DFT results

crystal	symmetry	case	functional	average volume per atom [Å3/atom]	measured
TiZrC2	P4/mmm	-	r2SCAN	11.7	-
HfTa2Nb2C5	R3m	-	SevenNet-0 (machine-learned potential)	11.6	-
sulphur (S)	P3121	ε_biax = +2.4% in the (11-20) plane	r²SCAN+D4	25.9	unstrained S (Fddd): volume = 25.76 Å³/atom (298 K, diffraction)
Pt3Fe	Cmmm	-	PET-OMat-S (machine-learned potential)	14.9	Pt3Fe (Pm-3m): volume = 14.42 Å³/atom (diffraction)
MgMnSe2	P-4m2	at 0.5 GPa	SevenNet-l3i5 (machine-learned potential)	26.2	-
MgCd5S6	P3m1	-	PET-OMat-S (machine-learned potential)	25.7	-
HfMoO5	I4mm	-	PBE	19.3	-
Li2PbO2	C2/c	-	MACE-MPA-0 (machine-learned potential)	15.1	-